Computed values

With DFT-r2SCAN, we obtain for Ba3PbN (space group P4/mmm, #123) an E_f of -0.68 eV per atom.

With DFT-r2SCAN, we obtain for BaAuSnBi (space group Cmcm, #63) a computed VBM–CBM gap of 0.00 eV.

With DFT-HSE06, we obtain for Na7(HPO4)2(PO4) (space group Pmn21, #31) a computed VBM–CBM gap of 5.64 eV.

With DFT-HSE06, we obtain for BeGeN2 (space group Pm, #6) a computed VBM–CBM gap of 4.83 eV. When BeGeN2 (Pmc21) is measured, the band gap is 4.9 eV (powder, diffuse reflectance).